We ran HSE06 on InPtSr (space group P213) and found that its near-Fermi-level density of states (DOS, window half-width ≈ 0.4 eV) is 0.409 states/eV per atom. When a neutral As vacancy (site 1 of 4) in In4Al3As4Sb3 (space group R3m) (42-atom cell, from the pure elements) is calculated with PBEsol (remark: doubtful: it relaxed to a cell whose proportions differ from the given one's by over 8%), the E_f is 1.82 eV. We ran HSE06 on a substitutional selenium impurity at the silicon site in stishovite (silica) (space group P42/mnm) (substitution level 1/8) and found that its theoretical largest spacing between adjacent energy levels near the Fermi level is 4.222 eV and its theoretical occupied-unoccupied gap is 4.222 eV. When undoped SiO2 (P42/mnm) is measured, the optical gap is 8.75 eV (single crystal, 290 K, optical absorption threshold). When a neutral Zn-on-Mg antisite in MgZn5S5Te (space group P3m1) (48-atom cell, from the pure elements) is calculated with AM05 (remark: doubtful: it includes the strain energy of another functional's geometry), the E_f is 1.13 eV. When Si substituting for C in HfZr2CN2 (space group I4/mmm) (1 in 5) is calculated with rev-vdW-DF2 (remark: doubtful: it includes the strain energy of another functional's geometry), the substitution energy E_sub is 3.73 eV. We ran TM on a sheet of HfSTe (space group P3m1) (1 layer) (remark: doubtful: the gap is so narrow that the bands may be crossed or inverted) and found that its theoretical Eg^dir is 0.715 eV. We ran r²SCAN on a (001)-oriented surface of PtU (space group Cmcm) (thickness t = 4.0 Å) and found that its theoretical Eg is 0.00 eV. In experiments on bulk PtU (phase not stated), the band gap is 0 eV (a metal, no gap). We ran PBEsol on a (11-20)-oriented surface of SnSi3CGe3 (space group R3m) (thickness t = 5.7 Å) and found that its near-Fermi-level density of states (DOS, window half-width ≈ 0.2 eV) is 0.447 states/eV per atom. When CdPb4Te2S3 (space group Immm) is calculated with SCAN, the conduction-band effective mass is 0.19 mₑ. When a neutral sulfur monovacancy in Sn4S3Se4Te (space group R3m) (24-atom cell, chemical potentials of the pure elements) is calculated with PBEsol+D3(BJ) (remark: doubtful: it includes the strain energy of another functional's geometry), the E_f is 1.84 eV. When PtIr3Zr2Si4 (space group C222) is calculated with r2SCAN+D3(BJ)+SOC, the near-Fermi-level density of states (DOS, window half-width ≈ 0.4 eV) is 0.373 states/eV per atom. We ran r2SCAN+SOC on a (11-20)-oriented surface of AlGaPdLa (space group R3m) (thickness t = 4.2 Å) and found that its workfunction is 3.76 eV. When a neutral Si vacancy (next to 2 Ge, 1 Si and 1 Sn) in Sn5Ge2Si5 (space group P1) (24-atom cell, from the pure elements) is calculated with PET-OMAD-S (machine-learned potential), the E_f is 1.07 eV. When Al3RuTi2 (space group P63/mmc) is calculated with MACE-MPA-0 (machine-learned potential), the average volume per atom is 15.6 Å3/atom. When the (100) surface of Ir3Se2Te4 (space group C2/m) (9.7 Å film) is calculated with BLYP, the near-Fermi-level density of states (DOS, window half-width ≈ 0.2 eV) is 0.574 states/eV per atom. When RbCl3 (space group P-1) is calculated with HSE06, the theoretical Eg^dir is 3.995 eV.